hybrid DFT (HSE06) run on CsCu2H3 (Cmcm) finished: calculated minimum direct band gap = 2.64 eV
hybrid DFT (HSE06) run on Sm4Ni3WO12 (P-1) (remark: 4f levels left out) finished: calculated minimum direct band gap = 3.15 eV
hybrid DFT (HSE06) run on Ba2YGaTe5 (Cmc2_1) finished: calculated minimum direct band gap = 1.08 eV [expt.: band gap = 1.08 eV (powder, diffuse reflectance)]
hybrid DFT (HSE06) run on NeSrTa2O6 (P4/mmm) finished: calculated minimum direct band gap = 3.76 eV, D_calc = 7.56 g/cm^3, E_compound − E_competing phases = 78 meV per atom
hybrid DFT (HSE06) run on Tl2LuF5 (Cmcm) finished: calculated minimum direct band gap = 4.58 eV
DFT (PBE) run on Cs4HfSe4 (P-43m), non-spin-polarized finished: calculated minimum direct band gap = 2.51 eV
hybrid DFT (HSE06) run on Hg3AsS4Cl (P63mc) finished: calculated minimum direct band gap = 2.72 eV
hybrid DFT (HSE06) run on RbKO (F-43m) finished: calculated minimum direct band gap = 3.49 eV
hybrid DFT (HSE06) run on CaThSi2Se6 (R3) finished: calculated minimum direct band gap = 2.37 eV
hybrid DFT (HSE06) run on Li2ScAlO4 (I-4m2) finished: calculated minimum direct band gap = 6.60 eV
DFT (r2SCAN) run on Ba3W2O6N2 (R-3m) finished: calculated minimum direct band gap = 3.91 eV
hybrid DFT (HSE06) run on Be4Cl3F5 (P1) finished: calculated minimum direct band gap = 8.02 eV
hybrid DFT (HSE06) run on Na2Li2TeO5 (C2/m) finished: calculated minimum direct band gap = 4.74 eV
hybrid DFT (HSE06) run on AlMoO4 (P-1) finished: calculated minimum direct band gap = 1.81 eV
hybrid DFT (HSE06) run on Cs2Hf2O5 (C2/m) finished: calculated minimum direct band gap = 5.39 eV, D_calc = 6.33 g/cm^3, E_compound − E_competing phases = 27 meV per atom
hybrid DFT (HSE06) run on BiAl2I7 (P21/m) finished: calculated minimum direct band gap = 1.36 eV
DFT (r2SCAN) run on TlNp2O6 (P4/nmm) finished: calculated minimum direct band gap = 1.26 eV
DFT (r2SCAN) run on BaCuCoO3 (C2/c) finished: calculated minimum direct band gap = 0.68 eV
hybrid DFT (HSE06) run on Mg2RhH5 (I4mm) finished: calculated minimum direct band gap = 2.70 eV
DFT (PBE) run on GdBO3 (Pbcm) finished: calculated minimum direct band gap = 2.57 eV
hybrid DFT (HSE06) run on CsNaS (P4/nmm) finished: calculated minimum direct band gap = 3.57 eV, D_calc = 3.42 g/cm^3, E_compound − E_competing phases = -29 meV per atom
hybrid DFT (HSE06) run on ordered CsSr0.5Ca0.5Br3 (I4/m) finished: calculated minimum direct band gap = 5.79 eV
DFT (PBE) run on SiOI2 (P2_1) finished: calculated minimum direct band gap = 3.48 eV
hybrid DFT (HSE06) run on ordered Cd0.25Zn0.75S (P-43m) finished: calculated minimum direct band gap = 2.94 eV [expt.: Cd0.25Zn0.75S (alloy, P63mc): band gap = 3.2 eV (film, optical absorption)]